r2SCAN meta-GGA gives a dilute O solute in ZrTiC2 (space group R-3m) a heat of solution of O on C's site of -5.73 eV, a heat of solution of O on C's site at saturation of -0.31 eV and a change of volume by one atom of O on C's site of -0.7 Å³.

r2SCAN meta-GGA gives the (111) facet of La3SbN2 (space group No. 59) a surface energy of 0.76 J/m².

r2SCAN meta-GGA gives Ce3GaC (space group No. 221) a surface energy of the lowest termination of the easiest face of 0.70 J/m² and a work function of the lowest termination of the easiest face of 2.48 eV.

DFT (PBEsol) gives BaNbS3 (space group No. 194) a magnetic moment of 0.00 μB per atom.

r²SCAN+rVV10 gives BaLa2ZnO5 (space group No. 140) a volume of 15.2 Å³ per atom. Experiment gives it a volume of 15.37 Å³/atom (diffraction).

r²SCAN+rVV10 predicts that Ca4HgSe5 (space group R3m) has a shear modulus of 5 GPa and a Young's modulus of 15 GPa.

r2SCAN meta-GGA predicts that Pd3Tl2Se2 (space group No. 166) has a volume of 21.3 Å³ per atom.

r2SCAN meta-GGA gives AgMg2AlSe4 (space group No. 121) an electronic permittivity by r2SCAN of 5.05.

r2SCAN meta-GGA predicts that Hf4C2O (space group No. 12) has a shear modulus of 121 GPa and a Young's modulus of 301 GPa.

r²SCAN+rVV10 predicts that Ba6SnNb4O18 (space group R-3m) has a density of 6.47 g/cm³, an energy above competing phases of -5 meV/atom and a cohesive energy of 6.44 eV/atom.

r2SCAN meta-GGA predicts that NpNiIr (space group No. 74) has a formation energy of -0.58 eV per atom.

r²SCAN+rVV10 gives CdZn4Te4S (space group No. 44) a formation energy of -0.59 eV per atom.

r²SCAN+rVV10 gives SrIrIn4 (space group Pmma) a shear modulus of 41 GPa and a Young's modulus of 103 GPa.

r²SCAN, against HSE06's band edges predicts that interstitial Fe in Bi3InO6 (space group R-3) has a defect's donor level, below the conduction-band bottom of 0.99 eV, a defect's acceptor level, above the valence-band top of 2.66 eV and a defect's deepest level, from the nearer band edge of 1.48 eV.

r²SCAN+rVV10 gives zinc blende BePo a density of 7.25 g/cm³, an energy above competing phases of -105 meV/atom and a cohesive energy of 3.28 eV/atom. In the lab, BePo (F-43m) shows a density of 7.3 g/cm³ (sphalerite).

r2SCAN meta-GGA gives Nd2PtO4 (space group Cmce) a formation energy of -2.78 eV per atom.

r2SCAN meta-GGA predicts that BaLa23Al72 (space group No. 187) (NSP calculation) has a computed band gap of 0.00 eV.

r2SCAN meta-GGA predicts that the (101) surface of Zr5Ge4 (space group P41212) has a work function of 4.42 eV.

r2SCAN meta-GGA gives ScCo2GeC (space group Cmcm) a bulk modulus of 181 GPa.

r2SCAN meta-GGA gives Zn3Sb2O8 (space group C2/c) a density of 5.96 g/cm³, an energy above competing phases of 11 meV/atom and a cohesive energy of 4.09 eV/atom.

r²SCAN+rVV10 gives the (001) facet of ZrSeCl (space group No. 59) a work function of 4.98 eV.

r²SCAN+rVV10, without spin-orbit coupling, averaged at 300 K, over all directions gives chalcopyrite CuGaSe2 a mean hole mass of 0.62 mₑ. In experiments on CuGaSe2 (I-42d), the hole mass is 1.2 m_e.

r²SCAN+rVV10 gives Ba4Ti3O10 (space group No. 64) a volume of 14.8 Å³ per atom.

r2SCAN meta-GGA predicts that the (111) surface of Ta4Ga2N (space group Pbam) has a surface energy of 2.33 J/m².